GGA-PBEsol gives ordered PdSi₀.₂₅Ge₀.₇₅ (space group P2₁/m, monoclinic) an average volume per atom of 15.5 Å^3/atom.

MACE-MPA-0 (machine-learned potential) gives AlGaMgO₄ (space group R3m, rhombohedral) an average volume per atom of 10.6 Å^3/atom.

As measured, unstrained SiC (F-43m) has a volume of 10.35 Å³/atom (diffraction). GGA-PBEsol gives zinc-blende carborundum (uniaxial strain ε = -0.75% along [110]) an average volume per atom of 10.3 Å^3/atom.

PET-OMat-S (machine-learned potential) gives ordered Hf₀.₂₅Ti₀.₂₅Zr₀.₅S₂ (space group C222, orthorhombic) an average volume per atom of 23.4 Å^3/atom.

PET-MAD-S 1.6+D3(BJ) (machine-learned potential) gives InGaAl4As6 (space group C222) an average volume per atom of 23.4 Å^3/atom.

In experiments on CsPbBr3 (Pm-3m), the volume is 40.45 Å³/atom (diffraction). r²SCAN+D3(BJ) predicts that cubic caesium lead bromide has an average volume per atom of 41.0 Å^3/atom.

GGA-PBE gives EuRu₂Ge₂ (space group I4/mmm, tetragonal) an average volume per atom of 18.8 Å^3/atom.

Experimentally, Ge (Fd-3m) has a volume of 22.64 Å³/atom (298 K, diffraction). GFN1-xTB (tight binding) predicts that R8 germanium (space group R-3, rhombohedral) has an average volume per atom of 22.4 Å^3/atom.